Calculated properties

With PBEsol, we obtain for InCu2GaO4 (space group P-3m1, trigonal) (remark: doubtful) a hole effective mass (harmonic mean over directions) of 2.884 mₑ.
In the lab, GaP0.5As0.5 (alloy, F-43m) shows a smallest direct gap of 2.04 eV (polycrystal, 1e+17 carriers per cm³, 300 K, electroreflectance). Calculations on ordered GaP0.5As0.5 (space group P-4m2, tetragonal) with HSE06 yield a calculated minimum vertical band gap of 1.720 eV.
Experimentally, LiNiO2 (R-3m) has a density of 4.8 g/cm³. With PBE, we obtain for LiNiO2 (space group I41/amd, tetragonal) a ρ_calc of 4.706 g/cm^3, an average nearest-neighbor distance of 1.957 Å, a lattice parameter along the a axis of 5.656 Å, a c-axis lattice parameter of 8.616 Å and an average nearest-neighbor distance at the 6-coordinate Ni site of 1.988 Å.
With PET-OMat-S (machine-learned potential), we obtain for Nd2Li3Ag (space group R-3m, rhombohedral) (+1% uniaxial strain along [0001]) a strain energy of 0.272 meV per atom and a uniaxial stress (+ tensile, − compressive) of 0.336 GPa.
With PBE, we obtain for Ta2TiC3 (space group P-3m1, trigonal) a D(E) averaged from about 0.2 eV below to about 0.2 eV above E_F of 0.314 states/eV per atom.
With PBE, we obtain for Ca2HfNbO6 (space group P4/mmm) a volume of 13.5 Å³ per atom.
With r2SCAN, we obtain for TaCu (space group Pm-3m, cubic) (started as CsCl type) a ΔE relative to the CuPt-type structure of -113.4 meV per atom.
Measurements on unstrained La2O3 (Ia-3) find a volume of 18.62 Å³/atom (diffraction). Calculations on La2O3 (space group P6/mmm) (+2% biaxial strain in the (0001) plane) with PBE yield a volume of 24.1 Å³ per atom.